Computed values

compound & space group & method & theoretical band gap Eg [eV] & observed \\
\hline
antimony sulfide bromide (SbSBr) & Pnma, no. 62 & DD-r2SCANH with spin-orbit coupling & 2.59 & band gap 2.22 eV \\